Calculated properties

At the hybrid DFT (HSE06) level, Ag2InBi3 intermetallic (Amm2) shows a calculated band gap of 0.00 eV.
According to DD-r2SCANH, ZrS3 (zirconium sulfide) (Cmcm) (under 1.5 GPa) has a calculated band gap of 1.97 eV. In experiments on ZrS3 (P21/m) at ambient pressure, the band gap is 2.0 eV (roughly, at an unstated temperature).
At the TM level, InSnBi intermetallic (P-43m) (constrained to the AuSnBi lattice) shows a calculated band gap of 0.00 eV.
According to MN12-SX, MgTaCo2 intermetallic (Fm-3m) has a calculated band gap of 0.00 eV.
At the hybrid DFT (HSE06) level, LaAu4Al3 (P4/mmm) (on the lattice of LaAu4Ga3) shows a calculated band gap of 0.00 eV.
At the hybrid DFT (HSE06) level, Ba4PbBr10 (I4/m) shows a calculated band gap of 4.81 eV.
According to hybrid DFT (HSE06), K2FeSe2 (potassium iron selenide) (Ibam) has a calculated band gap of 1.59 eV.
At the hybrid DFT (HSE06) level, FePSe (P21/c) shows a calculated band gap of 1.15 eV.
At the MS2 level, SnKCs2OF5 (I4mm) shows a calculated band gap of 3.50 eV.
At the vdW-DF3-opt1 level, Mg2Pt4B (magnesium platinum boride) (Cmmm) shows a calculated band gap of 0.00 eV.
According to LDA (VWN), MgSnO2 (magnesium tin oxide) (I4mm) has a calculated band gap of 1.78 eV.
According to HSE06+D3(BJ), AgH4C2N3Te2 (P21/c) has a calculated band gap of 3.22 eV.
At the hybrid DFT (HSE06) level, WPd3Cu2 intermetallic (P4/mmm) (+2% (001) biaxial strain) shows a calculated band gap of 0.00 eV.
At the GFN1-xTB (tight binding) level, ordered W0.75Mo0.25S2 (P-6m2) (remark: doubtful: it relaxed to a cell whose proportions differ from the given one's by over 8%) shows a calculated band gap of 0.82 eV. When W0.75Mo0.25S2 (alloy, P63/mmc) is measured, the band gap is 2.27 eV (1 layer, 300 K, scanning tunnelling spectroscopy).
According to hybrid DFT (HSE06), Au4GeSb3 (Pm-3m) has a calculated band gap of 0.00 eV.
According to DFT (LDA), C4H5N3O2 (P1) (at 4 GPa) has a calculated band gap of 1.92 eV.
At the PBEsol+DMFT level, Cr3Co (Pm-3n) (+0.8% uniaxial strain along [001]) shows a calculated band gap of 0.00 eV.
At the DFT (PBEsol) level, purple plague (Al2Au) (-2% (111) biaxial strain) shows a calculated band gap of 0.00 eV. As measured, unstrained Al2Au (Fm-3m) has a band gap of 0 eV (a metal, no gap).
At the DFT (r2SCAN) level, α-Mg2C3 shows a calculated band gap of 1.98 eV.
At the hybrid DFT (HSE06) level, NbTi2Si3C6 (P3m1) shows a calculated band gap of 0.00 eV.
At the PBEsol+D3(BJ) level, BeHgSnSe4 (beryllium mercury tin selenide) (I-4) shows a calculated band gap of 0.66 eV.
At the hybrid DFT (HSE06) level, Sr2Ge3Se8 (C2/m) shows a calculated band gap of 0.55 eV.
At the hybrid DFT (HSE06) level, MgZrPd2 intermetallic (I-4m2) shows a calculated band gap of 0.00 eV.
According to HSE12s, LuTi3N4 (lutetium titanium nitride) (P63/mmc) has a calculated band gap of 0.00 eV.